1. BeLiP (P63/mmc): DFT (r2SCAN) harmonic mean of the directional hole effective masses 0.453 m0
2. Ni4Pt2PdCoGe2Si2 (I4mm): MACE-MPA-0 (machine-learned potential) heat of formation -0.44 eV atom⁻¹
3. AlGaAs2 (Pmc21): MS1 cell volume per atom 23.1 Å³/atom
4. Co2Zn3Y (Cmmm): DFT-LDA theoretical band gap 0.00 eV
5. SnAuSc (P63mc): PET-MAD-S 1.6 (machine-learned potential) heat of formation -0.75 eV atom⁻¹
6. PdHf2Sb3 (P-4m2): DFT (r2SCAN) average DOS within approximately ±0.2 eV of the Fermi level 0.480 states/eV per atom
7. rock-salt HfN (Fm-3m), applied [001]–[110] shear of +1.8%: MS2 theoretical band gap 0.00 eV [experiment: unstrained HfN (Fm-3m): band gap = 0 eV (a metal, no gap)]
8. Al3ScN4 (Amm2), P = 10 GPa: DFT (PBEsol) (remark: without LO-TO splitting) ω_max(Γ) 758 cm-1
9. Mg2Ge2P3Sb (C2): PBEsol+D3 (remark: doubtful: it includes the strain energy of another functional's geometry) heat of formation -0.21 eV atom⁻¹
10. Pb2Ge2STe3 (R3m): DFT (PBEsol) (remark: without LO-TO splitting) ω_max(Γ) 194 cm-1
11. ZrLa2SrO6 (R-3): PBEsol0 theoretical minimum direct band gap 6.381 eV
12. Ni3Co (I4/mmm): hybrid DFT (HSE06) (remark: doubtful: the cell isn't fully relaxed) average DOS within approximately ±0.2 eV of the Fermi level 0.319 states/eV per atom, spin polarisation near the Fermi level -34.55 %, largest atomic spin magnetic moment 2.294 Bohr magnetons [experiment: Ni3Co (alloy, Fm-3m): ordered moment = 1.9 μB (for Co, neutron diffuse scattering)]